HSEsol predicts that the (001) surface plane of beta-TaNO (thickness t = 7.6 Å) has a calculated band gap of 2.9 eV. Measurements on bulk TaNO (P21/c) find a band gap of 2.4 eV (powder, diffuse reflectance).
DFT (LDA) predicts that Pb5S4Se (I4/mmm, No. 139) has a min. optical phonon freq. at Γ (imag. as negative) of 27.39 cm⁻¹.
DFT-PBE predicts that a neutral N vacancy (next to 3 Ta and 3 W) in TaWMoN3 (P3m1) (24-atom cell) has a mean outward NN displacement Δr around the defect of -0.013 Å and a maximum change in position of a host atom of 0.062 Å.
DFT-r2SCAN predicts that the (10-10) surface plane of Mg4PBr5 (P-62m, No. 189) (thickness t = 13.6 Å) has an average nearest-neighbor distance of 2.540 Å, a z_max − z_min of the slab's atomic positions of 11.64 Å and a shortest interatomic distance of 2.413 Å.
PBEsol+D3(BJ) gives a sheet of vulcanite (CuTe) (Pmmn) (3 layers) an electron work function of 4.4 eV.
DFT-r2SCAN predicts that the (11-20) surface of alpha-Zr (P63/mmc) (9.6 Å film) has an E_surf of 1.7 J m-2. As measured, Zr (α (hcp), P63/mmc) has a mean surface energy of 1.9 J/m².
DFT-PBE gives the (100) surface plane of La3Pb7 (Cmmm, No. 65) (thickness t = 9.5 Å) (remark: doubtful: it includes the strain energy of another functional's geometry) an E_surf of 0.6 J m-2.
optB88-vdW gives a sheet of Sn2S3Se (Pmc21) (2 layers) (remark: doubtful) an ionization energy of 6.7 eV.
DFT-PBEsol predicts that a film with its surfaces parallel to the (110) planes of copper (Cu) (approximately 11 Å thick) has an electron work function of 4.5 eV.
MACE-MPA-0 (machine-learned potential) gives the (001) surface plane of KSbS2 (C2/c, No. 15) (thickness t = 14.8 Å) an E_surf of 0.1 J m-2.
DFT-PBEsol predicts that PtNiGe2 (Pmc21) has a V/N of 15 Å³/atom.
PBE0 gives a neutral Se-site vacancy (next to 6 Sn) in Sn3PbSe4 (Pm-3m, No. 221) (simulation box of 32 atoms) (remark: doubtful: the step to a band edge, which was taken from another method's bands, may not hold here) a calculated HOMO-LUMO energy gap ΔEHL of 0.000 eV.
DFT-PBE predicts that a film with its surfaces parallel to the (100) planes of Ni2Ag3 (approximately 8 Å thick) (remark: doubtful) has an electronic density of states near the Fermi level (within about 0.2 eV) of 0.884 states/eV per atom and a spin polarisation near the Fermi level of -26.33 %.
CHGNet 0.3.0+D3(BJ) (machine-learned potential) predicts that chalcopyrite magnesium silicon arsenide has a V/N of 23 Å³/atom.
RPBE predicts that the (110) surface plane of rutile titania (P4_2/mnm, No. 136) (thickness t = 6.6 Å) has a conduction band minimum below the vacuum level of 4.9 eV. In the lab, TiO2 (rutile, P42/mnm) shows an electron affinity of 3.9 eV (approximate).
DFT-PBE predicts that GeSi9 (R3m, No. 160) (remark: doubtful) has a calculated maximum gap around the Fermi energy of 0.603 eV and a calculated HOMO-LUMO energy gap ΔEHL of 0.603 eV.
PET-OMAD-S (machine-learned potential) gives LaYSe2 (P4/mmm) a highest Γ-point phonon frequency of the simulation cell of 204.9 cm⁻¹ and a ΔE_mix vs. Fm-3m LaSe and Fm-3m YSe of 31.27 meV/atom.
DFT-PBE gives Zr substituting for Y in LaYAl2O6 (R32) (1 in 4) an a-axis lattice constant of 5.351 Å, a lattice parameter c of 13.03 Å, an average distance from the dopant site to its 3 nearest neighbors of 2.197 Å and a change in average atomic volume of -0.218 %.
PET-OMat-S+D3(BJ) (machine-learned potential) predicts that a sheet of In2Ga2SSe3 (Cm) (1 layer) has a heat of formation of -0.5 eV/atom.
SCAN predicts that Na2PtH6 (Fm-3m) (remark: doubtful: it includes the strain energy of another functional's geometry) has a heat of formation of -0.5 eV/atom.
revPBE gives neutral interstitial O in Li2PdO2 (Immm, No. 71) (simulation box of 45 atoms) a calculated maximum gap around the Fermi energy of 0.713 eV and a calculated HOMO-LUMO energy gap ΔEHL of 0.713 eV.
DFT-PBE predicts that InAlNSb (R3m) has a min. optical phonon freq. at Γ (imag. as negative) of 66.02 cm⁻¹.
optB88-vdW gives Sc3AlN4 (R-3m, No. 166) a calculated maximum gap around the Fermi energy of 0.275 eV and a calculated HOMO-LUMO energy gap ΔEHL of 0.275 eV.
DFT-r2SCAN predicts that SnGeSi2O8 (Cmm2, No. 35) has an a-axis lattice constant of 6.123 Å, a b lattice parameter of 6.266 Å and a lattice parameter c of 5.755 Å.